Computed values

Calculations on a neutral C vacancy (site 4 of 5) in ordered Sn0.2Si0.8C in R3m (40-site supercell) with PBE0 yield a computed widest band gap in the vicinity of the Fermi level of 1.229 eV and a computed HOMO-LUMO energy gap ΔEHL of 1.229 eV.
Calculations on a (11-20)-oriented film of K2PtC2 (~10 Å thick, indexed on the ordered crystal's axes, outermost K replaced by Rb) with TPSS yield an E_vac − E_VBM of 1.84 eV.
With MACE-MPA-0 (machine-learned potential), we obtain for ordered Ta2.5Nb0.5Sb in P-4m2 a transverse elastic wave velocity in the polycrystal of 2.403 km s⁻¹ and a θD^el of 304.1 K.
Calculations on the (101) surface of TiSb2 in I4/mcm (4.3 Å film) with GGA-PBEsol yield an electron work function of 4.53 eV.
Calculations on a neutral H interstitial defect in PtSSe in P-3m1 (24-atom host supercell, chemical potentials taken from the elemental phases) with PET-OMAD-S (machine-learned potential) (remark: doubtful: it includes the strain energy of another functional's geometry) yield a defect formation enthalpy ΔHf of 0.50 eV.
With rev-vdW-DF2, we obtain for an atomically thin sheet of SnPtSSe3 in C2/m (number of layers: 1) a ΔHf of -0.31 eV/atom.
Calculations on the (11-20) ordered InP0.6Sb0.4 surface in R3m (t_film = 4.3 Å) with r²SCAN+D4 yield a surface energy per unit area of 0.49 J/m².
Calculations on a (111) film of Co (about 10 Å thick, with Pt for the outermost Co) with vdW-DF yield an electron work function of 5.29 eV.
Calculations on a sheet of VSnS3Se in P21/m (1 layer) with PBE+D3(BJ) yield an energy of cleavage of 0.41 J/m².
Calculations on Cr4FeCoB4 in P4/m with GGA-PBEsol yield a net magnetic moment μ of 0.23 μ_B/atom.
With GGA-PBE, we obtain for the (11-20) CaGa2As2 surface in R-3m (t_film = 8.1 Å) an electron affinity of 3.48 eV.
Calculations on Hg replacing Al (next to 6 Al, 2 Cu and 4 Mo) in Mo2CuAl5 in P4/mmm (5% Hg substitution) with r2SCAN meta-GGA yield a D(E) averaged from about 0.4 eV below to about 0.4 eV above EF of 0.169 states/eV per atom.
With AM05, we obtain for a neutral Ta-on-Nb antisite (site 1 of 2) in HfTaNb2N4 in P3m1 (32-atom cell) a D(E) averaged from about 0.4 eV below to about 0.4 eV above EF of 0.235 states/eV per atom.
With GGA-PBE, we obtain for Hg2ZnS3 in Imm2 a B0 of 56 GPa.
With GGA-PBE, we obtain for Ag replacing Au (13-fold site) in gamma-brass Au5Cd8 (site fraction 1/10) an energy of substitution of 0.15 eV.
Calculations on β-diplatinum silicide with AM05 yield a V/N of 14.3 Å³ per atom. In experiments on Pt2Si (I4/mmm), the volume is 15.49 Å³/atom (diffraction).
Calculations on a neutral Te vacancy (site 2 of 3) in a sheet of Bi2Sb2S3Te3 (20-atom cell) with r2SCAN meta-GGA (remark: doubtful) yield a total magnetic moment per cell of 0.222 μB and a maximum atom-resolved spin moment of 0.072 μB.
Calculations on Sn substituting for In in zinc-blende InSb in F-43m (1 in 16) with GGA-PBEsol yield a computed HOMO-LUMO energy gap ΔEHL of 0.000 eV.
Calculations on neutral antisite Pd on the Na sublattice in Na2PdC2 in P-3m1 (biaxial ε∥ = -2%, (0001) plane in the ordered lattice's basis, cell size 30 atoms) with GGA-PBEsol yield a maximum atom-resolved spin moment of 0.289 μB.
Calculations on an atomically thin sheet of PbSb2Te4 in R-3m (number of layers: 1) with r2SCAN meta-GGA yield an electron affinity of 4.19 eV.
Calculations on an atomically thin sheet of PtTe in R-3m (number of layers: 1) with LDA (VWN)+SOC yield a D(E) averaged from about 0.2 eV below to about 0.2 eV above EF of 0.591 states/eV per atom.
With HSE06@PBE, we obtain for the (0001) Si3As3N surface in P6_3/m (t_film = 7.7 Å) a computed direct band gap of 1.263 eV.
With SevenNet-0 (machine-learned potential), we obtain for a neutral Ni vacancy in shandite-type Ni3In2S2 (28-atom host supercell, chemical potentials taken from the elemental phases) a defect formation enthalpy ΔHf of 0.60 eV.
With r2SCAN meta-GGA, we obtain for the (10-10) β-tantalum heminitride surface (t_film = 9.1 Å) (remark: doubtful: it includes the strain energy of another functional's geometry) a surface energy per unit area of 3.05 J/m².